At the PW91 level, tetragonal SnTi₂PbO₆ in P4/mmm, no. 123 shows a calculated smallest direct gap of 1.269 eV.
According to GW (G0W0@PBEsol), alpha-PtO₂ in P6₃mc, no. 186 (-3% uniaxial strain along [1-100]) has a calculated smallest direct gap of 3.052 eV.
According to PW91+SOC, trigonal Sc₂Ge₂S₅ in P3̄m1, no. 164 has a calculated smallest direct gap of 0.930 eV.
At the B3LYP level, orthorhombic ordered Na₀.₅Li₀.₅GaSe₂ in C222₁, no. 20 (+1.5% uniaxial strain along [010], other dimensions held) shows a calculated smallest direct gap of 3.130 eV.
According to GW (G0W0@PBE), tetragonal ordered Hf₀.₅Zr₀.₂₅Ti₀.₂₅O₂ in P4̄2m, no. 111 (+2.4% biaxial strain in the (001) plane) has a calculated smallest direct gap of 5.119 eV.
According to HSE06 hybrid DFT, cubic ZrCs₂I₆ in Fm3̄m, no. 225 has a calculated smallest direct gap of 2.672 eV.
At the HSE06 hybrid DFT level, Sc2InBN4 in Cmmm (remark: doubtful: the step to a band edge, which was taken from another method's bands, may not hold here) shows a calculated smallest direct gap of 1.562 eV.
According to GW (G0W0@PBE), AlSb in F-43m (-3% biaxial strain in the (001) plane) has a calculated smallest direct gap of 2.519 eV. In experiments on unstrained AlSb (zincblende, F-43m), the smallest direct gap is 2.3 eV (0 K, at zone centre).
According to GW (G0W0@PBE), trigonal Al₂InSb₃ in P3m1, no. 156 (-0.5% uniaxial strain along [0001]) has a calculated smallest direct gap of 1.264 eV.
According to HSE03, cubic BiTiBaNaO₆ in F4̄3m, no. 216 has a calculated smallest direct gap of 2.009 eV.
According to PBE+D3(BJ), trigonal ordered In₀.₂₅Ga₀.₇₅Se₀.₅S₀.₅ in P3m1, no. 156 (+3.6% biaxial strain in the (0001) plane, other dimensions held) has a calculated smallest direct gap of 0.389 eV.
According to DFT (PBEsol), monoclinic ordered In₀.₆Ga₀.₄N in Cm, no. 8 (-0.75% uniaxial strain along [010]) (remark: doubtful: the gap is so narrow that the bands may be crossed or inverted) has a calculated smallest direct gap of 0.098 eV.
According to DFT (PBE), monoclinic Ga₂InN₃ in Cm, no. 8 has a calculated smallest direct gap of 0.700 eV.
According to HSE06 hybrid DFT, zinc blende CuCl in F4̄3m, no. 216 has a calculated smallest direct gap of 2.340 eV. Experimentally, it has a band gap of 3.4 eV (0 K).
According to r2SCAN meta-GGA, ZrS2 in Pca21 (+1.5% uniaxial strain along [100]) has a calculated smallest direct gap of 1.486 eV.
According to GW (G0W0@PBE), tetragonal ordered Cd₀.₅Zn₀.₅S in P4̄m2, no. 115 (-0.5% biaxial strain in the (110) plane) has a calculated smallest direct gap of 2.200 eV.
According to GW (G0W0@PBE), tetragonal TaYO₄ in P4̄m2, no. 115 (at 6 GPa) has a calculated smallest direct gap of 4.138 eV. Measurements on TaYO4 (C2/c) at ambient pressure find a band gap of 5.0 eV (transmittance).
At the rev-vdW-DF2 level, rhombohedral ordered Ge₀.₅Si₀.₅C in R3m, no. 160 shows a calculated smallest direct gap of 1.154 eV.
According to LDA (VWN), Si3H in P-3m1 (-2% biaxial strain in the (0001) plane) has a calculated smallest direct gap of 1.543 eV.
At the HSEsol level, HfZr4O10 in R-3m shows a calculated smallest direct gap of 5.285 eV.
According to DFT-LDA, monoclinic Ga₄Hg₁₁P₄Cl₁₆ in C2/m, no. 12 (+2% uniaxial strain along [001], other dimensions held) has a calculated smallest direct gap of 2.222 eV.
At the rev-vdW-DF2 level, monoclinic ordered Sn₀.₅Ge₀.₅S₀.₂₅Se₀.₇₅ in Pm, no. 6 (+5.4% shear strain between [010] and [001]) shows a calculated smallest direct gap of 0.879 eV.
At the PBE0 level, WMoS2Se2 in Pm (+3% uniaxial strain along [100]) shows a calculated smallest direct gap of 2.718 eV. Experimentally, WMoS2Se2 (alloy, P63/mmc) has an optical gap of 1.74 eV (nanostructure, UV-Vis absorbance).
According to HSE06@PBE, monoclinic Ta₂AlLaS₈ in Cm, no. 8 (-2% biaxial strain in the (001) plane) has a calculated smallest direct gap of 1.956 eV.